First-principles data

hybrid DFT (HSE06) gives CdGeO3 (cadmium metagermanate) (R-3c) (remark: doubtful: it includes the strain energy of another functional's geometry) a formation energy per atom of -1.4 eV/atom.
DFT (LDA) gives magnesium zinc tungsten nitride (MgZn2WN4) (I-42m) an effective mass of electrons of 0.58 m0.
rVV10 gives PdSiS4 (C2/m) a mh* (harmonic average over directions) of 0.890 m0, a polycrystalline shear modulus in the Voigt-Reuss-Hill approximation of 27.49 GPa, a VRH-averaged elastic modulus E of 69.21 GPa and a Voigt-Reuss-Hill Poisson ratio ν_VRH of 0.259.
HISS predicts that RbKTl2Cu4Te4 (C2/m) has a calculated Eg of 1.5 eV.
DFT (PBEsol) predicts that CsScTe2 (C2/c) has a mh* (harmonic average over directions) of 0.986 m0, a polycrystalline shear modulus in the Voigt-Reuss-Hill approximation of 4.99 GPa, a VRH-averaged elastic modulus E of 12.94 GPa, a maximum phonon frequency at Γ (simulation cell) of 310.5 1/cm, a Voigt-Reuss-Hill Poisson ratio ν_VRH of 0.297 and a vL (polycrystal) of 2.037 km/s.
HSE12s predicts that L10 AuPd has a calculated Eg of 0.0 eV.
DFT (r2SCAN) predicts that AlScZr2 (P4mm) has an ab-plane ρ × λ of 10.71 10⁻¹⁶ Ω m² and a ρλ along the c-axis of 28.25 10⁻¹⁶ Ω m².
DFT (r2SCAN) gives the Zr-Ru-Co-Al compound ZrRuCoAl (F-43m) a minimum optical phonon frequency ω_min at the Γ point (imaginary modes negative) of 226.4 1/cm.
DFT (r2SCAN) gives PbSiS4 (I-4) a formation energy per atom of -0.4 eV/atom.
DFT (r2SCAN) gives niobium vanadium oxide (NbVO5) (Ama2) (+2.4% biaxial strain in the (001) plane) (remark: without LO-TO splitting) a highest optical phonon frequency at Γ of 1047 1/cm.
In experiments on Fe3N (P6322), the volume is 10.58 Å³/atom (diffraction). DFT (PBEsol) gives ε-triiron nitride a mean atomic volume of 10 Å3/atom.
hybrid DFT (HSE06) predicts that Hg4Zn3Se2Te5 (R3m) (+2.4% biaxial strain in the (11-20) plane, other dimensions held) has a calculated Eg of 0.0 eV.
DFT (r2SCAN) gives Mn (manganese) (R-3m) (at 5 GPa) a density of states within about 0.2 eV of the Fermi energy of 1.274 states/eV per atom and a ⟨vF⟩ of 3.013 10⁵ m/s.
DFT (PBEsol) predicts that the Ta-Nb-W-Ru compound Ta2NbWRu2 (Cmmm) (+1.5% uniaxial strain along [001]) has a mean atomic volume of 16 Å3/atom.
hybrid DFT (HSE06) gives WAl5 (R32) (+3.6% uniaxial strain along [1-100]) a mean atomic volume of 15 Å3/atom.
DFT (PBEsol) predicts that MgZn4S4Te (R3m) (remark: doubtful: the gap is so narrow that the bands may be inverted) has a mh* (harmonic average over directions) of 0.274 m0.
DFT (r2SCAN) predicts that the Ba-Sr-Mg compound BaSr2Mg (Fm-3m) (remark: doubtful: two programs disagree under PBEsol) has an electron-phonon interaction constant lambda of 0.224.
AM05 predicts that the Ti-Mo-Pt-Al compound TiMoPt2Al4 (Pmmm) has a density of states within about 0.2 eV of the Fermi energy of 0.718 states/eV per atom.
hybrid DFT (HSE06) predicts that HgMg3Se3Te (P3m1) has a minimum optical phonon frequency ω_min at the Γ point (imaginary modes negative) of 26.25 1/cm.
hybrid DFT (HSE06) gives AcAg2BS4 (I222) (-3.6% uniaxial strain along [100], other dimensions held) a calculated Eg of 1.5 eV.
DFT (r2SCAN) predicts that Ca4Rh2NiPdZn2 (Cm) has a calculated density of 5.481 g/cc, an avg. NN distance rNN of 2.690 angstrom, a unit-cell parameter a of 6.943 angstrom, a unit-cell parameter b of 8.675 angstrom, a lattice parameter c of 6.955 angstrom and a lattice parameter β (conventional cell) of 106.8 °.
hybrid DFT (HSE06) gives Al3PAsSb (Cm) (at 1 GPa) a calculated smallest valence-to-conduction band gap at the same k-point of 1.450 eV.
DFT (PBEsol) predicts that vanadium tantalum carbide (VTaC2) (P4mm) has a C33 of 635.7 GPa, a C44 of 178.0 GPa, a Voigt-Reuss-Hill Poisson ratio ν_VRH of 0.226, a vL (polycrystal) of 7.580 km/s, a S-wave velocity of the polycrystalline material of 4.509 km/s and an elastic Debye temperature θD of 689.7 K.
DFT (PBEsol) predicts that the Ir-Ni-Ag-Al compound Ir2NiAgAl4 (Cmmm) has a mean atomic volume of 14 Å3/atom.